Simulation summary

[r2SCAN+rVV10] AuTl2As (Cmcm): volume = 25.8 Å³/atom
[r2SCAN] CGaTa2 MAX phase (P6_3/mmc): density = 13.00 g/cm³, energy above competing phases = -20 meV/atom, cohesive energy = 7.17 eV/atom, states at Fermi level = 0.38 per eV per atom [measured: density 13.05 g/cm³ (theoretical density from lattice parameters)]
[HSE06] HfNNaO (P2_1/m): calculated least direct gap = 4.31 eV
[PBE] O6TaTiV (P4_2nm): calculated band gap = 0.00 eV
[r2SCAN linear response] CoO2Rb (P2_1/c): Curie-Weiss temperature by linear response = -627 K
[HSE06] PdPtBe2 (P21): calculated band gap = 0.00 eV
[r2SCAN+rVV10] Cs2H6O6Sn (R-3): volume = 12.5 Å³/atom
[HSE06] N5Na (Cm): calculated band gap = 7.23 eV
[r2SCAN+rVV10] RbPbSb (P63mc): density = 5.78 g/cm³, energy above competing phases = -34 meV/atom, cohesive energy = 2.66 eV/atom
[r2SCAN+rVV10] CrF3K (Pnma): volume = 14.2 Å³/atom [measured: CrF3K (I4/mcm): volume 14.69 Å³/atom (diffraction)]
[r2SCAN] F6TlYb2 (I-42m): volume = 19.0 Å³/atom
[HSE06] LiGaSi2N4 (Pmn21): volume = 9.8 Å³/atom
[HSE06] ordered Ba0.25Sr0.75S (I4/mmm): calculated band gap = 3.34 eV
[r2SCAN+U] F6FeMgMn (P4_2nm): calculated band gap = 3.28 eV
[PBE] CaCu5-type Cu5Y (P6/mmm): magnetic moment = 0.00 μB/atom
[r2SCAN+rVV10] CsHSO4·H2O (P1): volume = 14.1 Å³/atom